GGA-PBE gives TaVO5 (Pm) (at 1.5 GPa) a unit-cell parameter a of 3.818 angstrom, a lattice parameter b of 3.651 angstrom, a lattice constant c of 6.426 angstrom, a density of 5.858 g/cm³, a mean nearest-neighbour (NN) spacing of 1.826 angstrom and a minimum distance from Ta to its nearest neighbors of 1.907 angstrom.

LDA gives Ge3Si2C (I-4m2) a K0 of 103 GPa.

PET-OMAD-S (machine-learned potential) gives SnSb (P6₃/mmc, No. 194) a total energy with respect to the P-6m2 structure of -95.51 meV per atom.

GW (G0W0@PBE) gives 1T-SnSSe a calculated band gap of 1.18 eV. When SnSSe (alloy, P-3m1) is measured, the band gap is 1.59 eV (nanostructure, diffuse reflectance).

GGA-PBE gives Ni₂InSb (Fm-3m, No. 225) a lowest optical-branch frequency at the BZ center (negative for an imaginary mode) of 83.98 cm-1.

GGA-PBE gives a free-standing 2D crystal of ZrSe₂ (uniaxially strained in-plane by +6%, normal to a shortest lattice vector, remaining dimensions unchanged) an electron affinity (EA) of 5.09 eV.

GGA-PBEsol predicts that HfW₂Mo₃N₆ (P-3m1, No. 164) (pressure: 4 GPa) has an average DOS within approximately ±0.4 eV of the Fermi level of 0.387 states/eV per atom.

GGA-PBE predicts that ordered InP₀.₅As₀.₅ (P-4m2, No. 115) has a K0 of 54 GPa.

GGA-PBEsol gives Cu (Fm-3m) a unit-cell parameter a of 3.572 angstrom, a density of 9.263 g/cm³ and a mean nearest-neighbour (NN) spacing of 2.526 angstrom. When Cu (Fm-3m) is measured, a = 3.61 Å (fcc, 298 K) and the density is 8.93 g/cm³ (wire).

LDA gives a sheet of PbO (+6% uniaxial strain in its plane, at right angles to a shortest lattice vector, other dimensions held) a calculated band gap of 2.28 eV.

GGA-PBE gives Ti2SiGe (C2/m) (+1.2% biaxial strain in the (001) plane) a volume per atom of 15.6 Å³/atom.

GGA-PBE predicts that Pt₃Ir₅Si₈ (Cm, No. 8) has a formation energy per atom of -0.73 eV/atom.

HSE predicts that ordered Si₀.₅Ge₀.₅ (P3m1, No. 156) (pressure: 1 GPa) has a calculated minimum vertical band gap of 1.184 eV.

GGA-PBE predicts that ZnCdSn₂O₆ (Cm, No. 8) has a unit-cell parameter a of 11.67 angstrom, a lattice parameter b of 3.276 angstrom, a lattice constant c of 7.833 angstrom, a density of 5.993 g/cm³, a mean nearest-neighbour (NN) spacing of 2.053 angstrom and an angle between the a and c axes of the conventional cell of 109.0 degrees.

SevenNet-0 (machine-learned potential) predicts that CoIrRu₂CuAl₅ (Pm, No. 6) has a volume per atom of 13.1 Å³/atom.

GGA-PBEsol gives anti-CdCl2-type Cs₂O (R-3m, No. 166) (-1% isotropic strain within the (0001) plane) a volume per atom of 33.5 Å³/atom. Measurements on unstrained Cs2O (R-3m) find a volume of 33.10 Å³/atom (diffraction).